Al₃B₆Co₂₀ (space group Fm-3m) / DFT (r2SCAN) / elongation of the equilibrium crystal habit 1 / Wulff shape flatness 1 / dominant facet family's share of the equilibrium crystal shape (ECS) area 39 % / weighted surface energy of the Wulff shape 2.441 J/m² / nanoparticle formation energy (size 5 nm) -0.012 eV per atom / degree of sphericity of the equilibrium crystal habit 0.96
AlO₁₆Sn₇ (space group Immm) / r2SCANh / calculated density 6.62 g/cm^3 / energy relative to competing phases 85 meV/atom
Cd4OS3 (space group Pmn21), C on O's site / the study of a defect (r2SCAN, against HSE06's band edges, with one trapped carrier's self-interaction removed) / formation energy of the defect with the Fermi level at mid-gap, under growth conditions that favour it 2.69 eV
Bi₂Pb₂Pr₅ (space group Cmce) / DFT (r2SCAN) / average volume per atom 33.5 A^3/atom
C₂SnTi₃ MAX phase / DFT (r2SCAN) / average volume per atom 13.3 A^3/atom
BaPb₃ (space group P6₃/mmc) / DFT (r2SCAN) / magnetic moment 0.00 Bohr magnetons per atom
Nb₄Zr (space group C2/m) / DFT (r2SCAN) / ΔEf 0.06 eV per atom
Au₂MgO₄ (space group I4₁/amd) / r2SCAN+U+rVV10 / calculated density 8.13 g/cm^3 / energy relative to competing phases 95 meV/atom
AsBaBiZn (space group I4/mmm) / DFT (r2SCAN) / ΔEf -0.78 eV per atom
Mg2RhGe (space group P63/mmc) / DFT (r2SCAN) / ΔEf -0.52 eV per atom
Al₂Mg₂O₅ (space group Ima2) / r2SCAN+rVV10 / ΔEf -3.10 eV per atom
(010) GaGeNb surface (space group Cmcm) / DFT (r2SCAN) / surface energy per unit area 1.16 J/m²
B₁₆Pt₁₅Si (space group Cm), Si at infinite dilution / DFT (r2SCAN) (remark: with the Si on B) / enthalpy of solution of the dopant -0.19 eV / dopant solution enthalpy ΔH_sol at the solid solubility limit 1.26 eV / volume change per dopant atom 7.1 Å^3 / binding energy E_bind between a dopant atom and a vacancy 0.36 eV
AsAuK₂ (space group Cmcm) / DFT (r2SCAN) / magnetic moment 0.00 Bohr magnetons per atom
Ba₃Mn₂O₈ (barium manganate(V)) (space group R-3m) / r2SCAN+U / bulk modulus 79 GPa
Hg₃Se₂Tl (space group C2/m) / r2SCAN+rVV10 / average volume per atom 27.5 A^3/atom
(10-13) BaPdZn surface (space group P6₃/mmc) / DFT (LDA) / surface energy per unit area 0.77 J/m²
Y4In2O (space group P21/m) / r2SCAN+rVV10 / average volume per atom 26.1 A^3/atom
Hf₃Sn (space group I4/mmm) / BEEF-vdW / ΔEf -0.21 eV per atom
β-Ga2Se3 (space group Cc) / hybrid DFT (HSE06) / theoretical direct band gap 2.11 eV / theoretical band-gap energy (incl. SOC) 2.04 eV [measured: band gap = 2.28 eV (optical absorption edge), band gap = 1.98 eV (β, 300 K, indirect, optical absorption)]
brannerite-type thorium titanate / derived from HSE06, and from the study of self-trapping (r2SCAN, with the carrier's self-interaction removed), with any spin-orbit correction / theoretical Eg (incl. any SOC shift) − small electron polaron level depth 3.59 eV
BaO₂Sn (space group P2₁/c) / r2SCAN+rVV10 / calculated density 6.17 g/cm^3 / energy relative to competing phases 98 meV/atom / cohesive energy 5.11 eV per atom
Cu₂RbTaTe₄ (space group Ama2) / r2SCAN+rVV10 (remark: another defect is cheaper) / minimum swap energy ΔE_swap over pairs of unlike atoms 2.34 eV
KGd(CO3)F2 (space group Fddd) / an estimate of Ce³⁺'s light (PBEsol ΔSCF and a learned potential's force constants) / Ce(III) luminescence Stokes shift (est.) 0.22 eV / estimated FWHM of each of the two Ce³⁺ emission bands at room temperature 193 meV